Simulation summary

| Formula | Symmetry | Case | measured | Functional | Remark | Result |
|---|---|---|---|---|---|---|
| TiFe2In | Fm-3m | - | - | DFT (LDA) | - | calculated E_gap 0.0 eV |
| Ti3WCN3 | P4/mmm | - | - | hybrid DFT (HSE06) | - | calculated E_gap 0.0 eV |
| A15 SnNb3 | Pm-3n, #223 | - | volume = 18.42 Å³/atom (diffraction) | PET-OMAD-S (machine-learned potential) | - | volume per atom 18 Å³ per atom |
| ZnBaO2 | P3121, #152 | - | - | vdW-DF-cx | - | formation enthalpy -2.3 eV/atom |
| AgLiSe | Cmme, #67 | - | - | MGGAC | doubtful | effective mass of electrons 0.53 m₀ |
| Al3CoMg2 | P63/mmc, #194 | - | - | DFT-PBEsol | - | average DOS within approximately ±0.4 eV of the Fermi level 0.505 states/eV per atom; Hill-averaged shear modulus GH 52.70 GPa; VRH Young's modulus 132.0 GPa; elastic stiffness c11 148.9 GPa; elastic stiffness c12 61.15 GPa; elastic stiffness c13 49.26 GPa |
| ordered Sn0.1Ge0.3Si0.6 | Imm2, #44 | - | - | TASK | - | calculated minimum vertical band gap 0.491 eV |
| HfRb2Br4I2 | C2/m, #12 | +2.4% strain applied along the [010] axis | - | DFT (r2SCAN) | - | volume per atom 39 Å³ per atom |
| ZrSc2CaO6 | R3, #146 | P = 5 GPa | - | DFT-PBEsol | without LO-TO splitting | highest-frequency Γ mode without LO–TO splitting 676 cm⁻¹ |
| Ba3NF3 | P21/m, #11 | - | - | MS1 | doubtful: it includes the strain energy of another functional's geometry | formation enthalpy -2.7 eV/atom |
| Ga2ZnSiN4 | I-42m, #121 | using the ZnGa2GeN4 cell parameters | - | DFT (r2SCAN) | without LO-TO splitting | highest-frequency Γ mode without LO–TO splitting 765 cm⁻¹ |
| TiTaHfSi6 | P2, #3 | - | - | hybrid DFT (HSE06) | - | average DOS within approximately ±0.2 eV of the Fermi level 0.220 states/eV per atom |
| Zn2K3RbAs2H2 | Pm, #6 | -2.4% strain applied along the [001] axis | - | DFT (LDA) | - | E_strain 0.993 meV per atom; uniaxial stress (tension positive) -0.543 GPa |
| cubic antiperovskite PbSr3O | - | - | - | AM05 | - | lowest optical phonon frequency at Γ (imaginary shown as negative) 70.84 cm⁻¹ |
| Ti2Ru2NiCuAl2 | P-4m2 | - | - | DFT-PBEsol | - | volume per atom 13 Å³ per atom |
| Ca3Sc2O6 | I4/mmm | - | - | vdW-DF2 | doubtful | effective mass of electrons 1.63 m₀ |
| L10 PdAu | P4/mmm, #123 | - | - | PBEsol+DMFT | - | largest local d moment surviving at long times in the paramagnet 0.043 μ_B; largest unscreened (instantaneous) d-shell local moment 0.647 μ_B; mass enhancement m*/m 1.056 |
| orthorhombic Ta3N5 | - | - | - | HSE03+SOC | - | calculated E_gap 2.1 eV |
| ordered Ge0.125Si0.875 | Pmm2, #25 | under uniaxial strain of +3% in the [001] direction, other dimensions fixed | - | DFT-PBEsol | - | calculated minimum vertical band gap 0.679 eV |
| ScSbSe | P4/nmm, #129 | +3% strain applied along the [001] axis | - | DFT-PBEsol | - | calculated E_gap 0.0 eV |
| Pd2In4MgSr | Immm, #71 | - | - | SevenNet-0 (machine-learned potential) | - | volume per atom 24 Å³ per atom |
| Mo2Nb | Fd-3m, #227 | - | - | SevenNet-0 (machine-learned potential) | - | bulk elastic modulus 192 GPa |
| SnAg4Au | C2/m, #12 | - | - | DFT (r2SCAN) | - | lowest optical phonon frequency at Γ (imaginary shown as negative) 51.58 cm⁻¹ |
| CuAuCa2P2 | P-6m2, #187 | under biaxial strain of -1% in the (10-10) plane | - | SevenNet-0 (machine-learned potential) | - | E_strain 1.090 meV per atom; average in-plane stress (tensile positive) -0.871 GPa |
| Ag3SeF2 | Immm, #71 | - | - | DFT-PBEsol | without LO-TO splitting | highest-frequency Γ mode without LO–TO splitting 241 cm⁻¹ |
| ZnTiZr2 | P42/mmc, #131 | - | - | DFT-PBEsol | - | bulk elastic modulus 108 GPa |
| AgGa4AlS8 | P-42m | - | - | hybrid DFT (HSE06) | - | lowest optical phonon frequency at Γ (imaginary shown as negative) 49.38 cm⁻¹ |
| NbZr2C2N | P-3m1, #164 | - | - | hybrid DFT (HSE06) | doubtful: it includes the strain energy of another functional's geometry | formation enthalpy -1.2 eV/atom |
| Pb4SSe2Te | P2/m, #10 | - | - | DFT (r2SCAN) | - | formation enthalpy -0.6 eV/atom |
| Sc2YLaGe2O10 | C2, #5 | - | - | DFT (r2SCAN) | - | hole effective mass mh* harmonically averaged over directions 1.147 m₀; max. Γ phonon freq. (computed cell) 804.0 cm⁻¹ |
| Au3Zr2Cd | P4/mmm, #123 | - | - | PET-OMAD-S (machine-learned potential) | - | Hill-averaged shear modulus GH 24.27 GPa; VRH Young's modulus 68.16 GPa; elastic stiffness c11 119.7 GPa; elastic stiffness c12 111.4 GPa; elastic stiffness c13 117.3 GPa; elastic stiffness c33 160.6 GPa |
| In4Al3P6Sb | Cm | +1.5% shear strain between [001] and [010] | - | PET-OMAD-S (machine-learned potential) | - | lowest optical phonon frequency at Γ (imaginary shown as negative) 49.21 cm⁻¹ |